DFT results

## VCrO4-III, Mo_V, 25% Mo
PBE0 results
remark: doubtful: the moment doesn't fit the electron count, so bands are partly filled on this k-mesh
theoretical widest band gap in the vicinity of the Fermi level: 2.741 eV
theoretical highest occupied to lowest unoccupied eigenvalue gap: 0.000 eV
total spin moment per cell: 12.75 μB
max. atomic spin moment m_s: 2.998 μB
experimental value: VCrO4 (Cmcm): optical gap = 2.62 eV (from a Tauc plot for direct transitions, at room temperature, by optical absorption, on a pressed polycrystalline pellet)

## TiO2 (C2)
r2SCAN meta-GGA results
theoretical widest band gap in the vicinity of the Fermi level: 3.968 eV
theoretical highest occupied to lowest unoccupied eigenvalue gap: 3.968 eV
experimental value: TiO2 (phase not stated): band gap = 3.0 eV (bulk)

## aluminum gallium nitride AlGaN2 (P-4m2), neutral V_Ga, 32-atom cell
DFT (PBEsol) results
remark: doubtful: the cell, or its vacuum, may be too small for this result
theoretical widest band gap in the vicinity of the Fermi level: 1.457 eV
theoretical highest occupied to lowest unoccupied eigenvalue gap: 0.279 eV

## gallium aluminum phosphide Ga7AlP8 (P3m1), neutral Al_Ga (site 6 of 7), 48-atom cell
r2SCAN meta-GGA results
theoretical widest band gap in the vicinity of the Fermi level: 1.779 eV
theoretical highest occupied to lowest unoccupied eigenvalue gap: 1.779 eV

## Ag3SbSe3 (R3c), Cd_Sb, 1 in 4
PBEsol+D3(BJ) results
theoretical widest band gap in the vicinity of the Fermi level: 0.820 eV
theoretical highest occupied to lowest unoccupied eigenvalue gap: 0.000 eV

## TaNbO5 (Pm), Cl substituting for O (site 2 of 5), 10% Cl
r2SCAN meta-GGA results
theoretical widest band gap in the vicinity of the Fermi level: 2.602 eV
theoretical highest occupied to lowest unoccupied eigenvalue gap: 0.000 eV

## hafnium zirconium titanium oxide HfZr2TiO8 (I-4), neutral V_Zr (8-fold site), 24-atom cell
DFT (PBEsol) results
remark: doubtful: the run may have ended in a false, metastable or unconverged electronic or spin state
theoretical widest band gap in the vicinity of the Fermi level: 3.166 eV
theoretical highest occupied to lowest unoccupied eigenvalue gap: 0.000 eV

## gallium aluminum sulfide GaAl3S6 (R3)
DFT (PBE) results
theoretical widest band gap in the vicinity of the Fermi level: 1.861 eV
theoretical highest occupied to lowest unoccupied eigenvalue gap: 1.861 eV